{"compound": "Rb₃LiV₂O₇", "space_group": "C222₁", "method": "PBE+U", "volume [Å³/atom]": 18.4}
{"compound": "magnesium germanium arsenide", "space_group": "Pna2₁", "method": "vdW-DF-cx", "me* [m_e]": 0.06}
{"compound": "Nb2CN", "space_group": "I4/mmm", "method": "DFT-LDA", "remark": "doubtful: it includes the strain energy of another functional's geometry", "ΔHf [eV/atom]": -1.13}
{"compound": "BaPbAl₄Te₈", "space_group": "P422", "method": "PET-MAD-S 1.6 (machine-learned potential)", "ΔHf [eV/atom]": -0.82}
{"compound": "In₇P₆As", "space_group": "Imm2", "system": "-1.5% [001] uniaxial strain", "method": "DFT (PBE)", "strain energy [meV atom⁻¹]": 1.069, "σ_uniaxial (tensile > 0) [GPa]": -0.809}
{"compound": "HfSiC₂", "space_group": "P6₃mc", "system": "(0001) biaxial strain, ε = +1.6%", "method": "DFT (PBE)", "volume [Å³/atom]": 13.6}
{"compound": "TaZr₅C₄Si₂", "space_group": "P3̄m1", "method": "PET-OMat-S (machine-learned potential)", "remark": "without LO-TO splitting", "highest-frequency Γ mode without LO–TO splitting [cm^-1]": 621}
{"compound": "hexagonal gallium phosphide", "system": "+2.4% [112̄0] uniaxial strain", "method": "DFT (PBEsol)", "directional harmonic mean hole mass ⟨1/mh*⟩⁻¹ [m_e]": 0.253, "strain energy [meV atom⁻¹]": 4.667, "σ_uniaxial (tensile > 0) [GPa]": 3.185, "measured": "unstrained GaP (F-43m): hole mass = 0.6 m_e (single value)"}
{"compound": "CuAl2-type Zr₂Rh", "method": "revTPSS", "remark": "doubtful: it includes the strain energy of another functional's geometry", "ΔHf [eV/atom]": -0.54}
{"compound": "CsCl-type HfRu", "method": "DFT (PBEsol)", "ΔHf [eV/atom]": -0.78, "measured": "formation enthalpy = -183.6 kJ/mol (calorimetry)"}
{"compound": "Cu2Sc3GaO8", "space_group": "R-3m", "system": "-3% biaxial strain in the (11-20) plane", "method": "r2SCAN meta-GGA", "density of states within about 0.4 eV of the Fermi energy [states/eV per atom]": 0.203, "spin polarisation near the Fermi level [%]": -94.96, "highest spin magnetic moment among all atomic sites [μ_B]": 0.671, "strain energy [meV atom⁻¹]": 17.48, "average in-plane stress (tensile positive) [GPa]": -7.974}
{"compound": "CoNi₂Fe₂", "space_group": "I4/mmm", "method": "DFT (PBE)", "ΔHf [eV/atom]": -0.03}
{"compound": "HfTaN₂", "space_group": "P6̄m2", "system": "4 GPa", "method": "SevenNet-0 (machine-learned potential)", "wavenumber of the lowest-lying optical phonon at the Brillouin zone centre (negative if imaginary) [cm^-1]": 101.6}
{"compound": "MgGdEuP2", "space_group": "Cmc21", "method": "PBE+U", "calculated k-mesh bandgap (can be wider than the actual bandgap, values under 0.1 eV given as 0) [eV]": 0.00}
{"compound": "Na2V2O3S3", "space_group": "R3m", "method": "r2SCAN meta-GGA", "volume [Å³/atom]": 14.6}
{"compound": "NaCaP", "space_group": "P-62m", "method": "DFT (PBEsol)", "ΔHf [eV/atom]": -0.80}
{"compound": "In₃P₂As", "space_group": "P3m1", "method": "DFT (PBEsol)", "ΔHf [eV/atom]": -0.19}
{"compound": "cubic YOF", "space_group": "F-43m", "method": "GW (G₀W₀@PBE)", "calculated bandgap energy [eV]": 7.78, "measured": "YOF (R-3m): band gap = 7.2 eV (powder)"}
{"compound": "AgCuSn₂", "space_group": "P3̄m1", "method": "SevenNet-0 (machine-learned potential)", "wavenumber of the lowest-lying optical phonon at the Brillouin zone centre (negative if imaginary) [cm^-1]": 32.22}
{"compound": "B2 rhodium aluminide", "method": "DFT (PBEsol)", "ΔHf [eV/atom]": -1.09, "measured": "formation enthalpy = -1.102 eV/atom (powder, direct synthesis calorimetry)"}
{"compound": "CaMgAsI", "space_group": "Pmm2", "method": "DFT (PBE)", "volume [Å³/atom]": 37.3}
{"compound": "NiAg", "space_group": "R3̄m", "method": "DFT (PBE)", "remark": "doubtful", "spin polarisation near the Fermi level [%]": -58.70}
{"compound": "CsCl-type ZrRh", "method": "optB88-vdW", "remark": "without LO-TO splitting", "highest-frequency Γ mode without LO–TO splitting [cm^-1]": 154}
{"compound": "Hf₃ZrO₈", "space_group": "Pmm2", "method": "MACE-MPA-0 (machine-learned potential)", "volume [Å³/atom]": 11.4}